Calculations on the (001) La5CS4 surface (space group I4/m, no. 87) with RPBE yield an adsorption energy of intact N2 (RPBE) of -0.55 eV. Calculations on RbBa2Bi3O9 (space group P-3m1, no. 164) with r2SCAN yield an E_f of -1.77 eV/atom. Calculations on CaBi2SnO6 (space group R3) with HSE06 yield a total magnetic moment per atom of 0.00 Bohr magnetons per atom. With HSE06, we obtain for Ag2In2TeS3 (space group C2, no. 5) a computed band gap E_g of 1.30 eV. With r2SCAN, we obtain for the (10-1) Na4PbO4 surface (space group P-1, no. 2) a surface energy of 0.59 J/m². With a hybrid's calculation of manganese's light (HSE06 ΔSCF on r2SCAN+U's structure, scaled to measurement), we obtain for ordered Mg0.8Hg0.2S (space group I-4, no. 82) a Mn²⁺ photoluminescence (PL) energy of 2.176 eV. Calculations on the (212) ZrPt2Cu surface (space group P4/mmm, no. 123) with r2SCAN yield a surface energy of 1.54 J/m². Calculations on BaBe2Si2O7 (space group Pmn2_1, no. 31) with r2SCAN0 yield an average volume per atom of 11.0 Å^3/atom. Measurements on BaBe2Si2O7 (Pmn21) find a volume of 11.17 Å³/atom (diffraction). Calculations on the Zn interstitial in Ga2BiP (space group I-42d, no. 122) with a hydrogen-like model (on r2SCAN+rVV10's band mass) (remark: a hydrogen-like estimate) yield a HSE06 donor ionization energy of 0.00 eV and a HSE06 energy separation between the deepest defect level and the nearest band edge of 0.01 eV. Calculations on the (111) CsCl-type LuRh surface with r2SCAN yield a surface energy of 1.78 J/m². Calculations on UMn4Al8 (space group I4/mmm, no. 139) with r2SCAN yield a B_0 of 101 GPa. Calculations on BeO (space group P42/mnm) with r2SCAN yield an average volume per atom of 7.1 Å^3/atom. In the lab, BeO (P42/mnm) shows a volume of 6.97 Å³/atom (diffraction).